Crystal, Space group, System, Theory, Remark, Highest phonon wavenumber at q = 0 (without LO–TO splitting) [cm⁻¹], lab value
Mn2SnTe4, Cmmm, -, r²SCAN, not the ground state; without LO-TO splitting, 180, -
aluminum arsenide (AlAs), "P42/mnm, tetragonal", -, PBEsol, without LO-TO splitting, 373, "AlAs (zinc blende, F-43m): highest zone-centre phonon 363 cm⁻¹ (Raman)"
zirconium indium nitride (Zr2InN), "P63/mmc, hexagonal", "+2% biaxial strain parallel to (11-20), zero out-of-plane strain", PET-OMAD-S (machine-learned potential), without LO-TO splitting, 511, -
InGaB2N4, "R3m, rhombohedral", -, PET-MAD-S 1.6 (machine-learned potential), without LO-TO splitting, 1200, -
In2Ga2SSe3, Pm, -3% biaxial strain in the (001) plane, rVV10, without LO-TO splitting, 295, -
SiSSe, "Ima2, orthorhombic", "+2% biaxial strain parallel to (010), zero out-of-plane strain", PET-OMAD-S+D3(BJ) (machine-learned potential), doubtful: it relaxed to a cell whose proportions differ from the given one's by over 8%; without LO-TO splitting, 563, -
Ga6PSb5, "P3m1, trigonal", -, PBEsol, without LO-TO splitting, 336, -
intermetallic TiIrBi, "F-43m, cubic", at p = 2 GPa, vdW-DF-cx, without LO-TO splitting, 209, -
gallium niobium oxide (GaNbO4), "C2/m, monoclinic", -, PBEsol, without LO-TO splitting, 904, -
intermetallic TaNi5, "P-62m, hexagonal", -, EAM (force field), without LO-TO splitting, 301, -
rhombohedral BaBiO3, R-3, -, PET-OMat-S (machine-learned potential), without LO-TO splitting, 463, "BaBiO3 (monoclinic distorted perovskite, C2/m): highest zone-centre phonon 570 cm⁻¹ (Raman scattering)"
intermetallic Pt5Au, "P4/mmm, tetragonal", at p = 15 GPa, PET-OMAD-S (machine-learned potential), without LO-TO splitting, 217, -
Ti2SiGe, P2/m, -, HSE06, without LO-TO splitting, 354, -
intermetallic Nb4Mo, "I4/m, tetragonal", ε_biax = +0.5% in the (001) plane, r²SCAN, without LO-TO splitting, 220, -
Cd2SSe, "P-4m2, tetragonal", -, r²SCAN, without LO-TO splitting, 277, -
BaMn2Bi2, P-3m1, -, r²SCAN, not the ground state; without LO-TO splitting, 164, -
magnesium indium gallium sulfide (MgInGa4S8), "F-43m, cubic", -, HSE06, without LO-TO splitting, 381, -
Li2AgCl3, Immm, -, PET-MAD-S 1.6 (machine-learned potential), without LO-TO splitting, 388, -
AuGeAs2, "C2/m, monoclinic", ε_biax = -0.75% in the (010) plane, PBEsol, without LO-TO splitting, 223, -
SnGe4Si, "P3m1, trigonal", -, PBEsol, without LO-TO splitting, 379, -
cassiterite (SnO2), -, [001]–[110] shear strain: +1.2%, HSE06, without LO-TO splitting, 776, "unstrained SnO2 (rutile, P42/mnm): highest zone-centre phonon 779.5 cm⁻¹ (powder, 80 K, Raman spectroscopy)"
bismuth gallium fluoride (BiGaF6), "R-3, rhombohedral", in the BiInF6 lattice, r²SCAN, without LO-TO splitting, 587, -
potassium aluminum selenide (KAlSe2), "C2, monoclinic", -, PBEsol, without LO-TO splitting, 442, -
tantalum vanadium nitride (TaVN), "P31m, trigonal", -, MACE-MPA-0 (machine-learned potential), without LO-TO splitting, 496, -
strontium copper germanide (SrCuGe3), "I4mm, tetragonal", -, MACE-MPA-0 (machine-learned potential), without LO-TO splitting, 178, -
1T-HfSe2, P-3m1, -, r2SCAN+rVV10, without LO-TO splitting, 221, -
calcium platinum fluoride (CaPtF), "R-3m, rhombohedral", -, PBEsol, without LO-TO splitting, 319, -
Cd6S3Se2Te, P3m1, -, PBEsol, without LO-TO splitting, 285, -
InGaAl2Sb4, Pmm2, -, PBEsol, without LO-TO splitting, 315, -
ruthenium cobalt lead oxide (RuCoPbO6), "P312, trigonal", at p = 2 GPa, r²SCAN, without LO-TO splitting, 638, -
SrScAu2Ga2, P-3m1, -, PET-OMAD-S (machine-learned potential), without LO-TO splitting, 213, -
intermetallic PdAuIn4, "P4/mmm, tetragonal", -, r²SCAN, without LO-TO splitting, 164, -